According to r²SCAN, wurtzite SnC (remark: doubtful: it includes the strain energy of another functional's geometry) has an enthalpy of formation of 0.7 eV per atom. At the PBE level, ZrV₃Si₄ in Pmm2 shows a density of electronic states g(E) within roughly 0.2 eV on either side of the Fermi level of 0.754 states/eV per atom. According to r²SCAN, rutile (TiO₂) (under biaxial strain of -1.5% in the (001) plane) (remark: without LO-TO splitting) has an ω_max(Γ) of 840 cm^-1. Experimentally, unstrained TiO2 (rutile, P42/mnm) has a highest zone-centre phonon of 826 cm⁻¹ (single crystal, B2g mode). At the PBEsol level, Mg₂HgSeTe₂ in P3m1 (remark: doubtful) shows an orientationally averaged electronic relative permittivity εr,∞ of 8.274 and a zero-frequency electronic refractive index (directional average) of 2.877. According to rev-vdW-DF2, SiC in P-6m2 (started as WC type) has a density of electronic states g(E) within roughly 0.2 eV on either side of the Fermi level of 0.295 states/eV per atom, a Fermi velocity averaged over the Fermi surface of 10.55 10⁵ m/s and a total-energy difference E − E_P-6m2 of 790.6 meV atom⁻¹. According to EAM (force field), FeCo₂Ni in P4mm (remark: without LO-TO splitting) has an ω_max(Γ) of 312 cm^-1. At the PBEsol level, In₂Al₂S₅O in C2 (ε_[100] = -2%, uniaxial) shows a distance from aluminum to the furthest atom in its first coordination sphere of 2.051 Å and a strain averaged over the two transverse directions of 0.663 %. At the LDA level, ordered Hf₀.₇₅Zr₀.₂₅O₂ in P-4m2 (under biaxial strain of -0.8% in the (110) plane) shows a computed VBM–CBM gap of 4.2 eV. According to PBEsol+D3(BJ), NaCl-type NaBr (ε_[001] = +3%, uniaxial) (remark: without LO-TO splitting) has an ω_max(Γ) of 164 cm^-1. In experiments on NaBr (Fm-3m), the highest zone-centre phonon is 135 cm⁻¹ (film, far-infrared transmission). According to MACE-MPA-0 (machine-learned potential), HfZrNbN₃ in I4mm (under biaxial strain of +2% in the (110) plane) has a total energy per atom referenced to zero strain of 14.95 meV atom⁻¹ and a mean biaxial stress (tension positive) of 9.774 GPa. At the PBE+D3(BJ) level, 3R-MoSSe in R3m shows an a of 3.216 Å, a cell length c of 18.38 Å, a calculated density of 6.264 g/cm3 and an average distance from each atom to its closest neighbor of 2.444 Å. At the RPBE level, B1 InN shows an atomic volume of 13 A^3/atom. In experiments on InN (P63mc), the volume is 15.39 Å³/atom (diffraction). At the PBEsol level, cristobalite-type GeO₂ in P4₁2₁2 shows an enthalpy of formation of -1.7 eV per atom. As measured, GeO2 (phase not stated) has a formation enthalpy of -580 kJ/mol, or -2.004 eV/atom (298 K). According to PBEsol, BaLaFeTiO₆ in F-43m has a total magnetic moment per atom of 0.1 μ_B/atom. At the MACE-MPA-0 (machine-learned potential) level, Na2Pt in P63/mmc (+1% biaxial strain in the (10-10) plane) shows a total energy per atom referenced to zero strain of 0.330 meV atom⁻¹ and a mean biaxial stress (tension positive) of 0.254 GPa. At the PBE level, MgCoAu in Amm2 shows an enthalpy of formation of 0.0 eV per atom.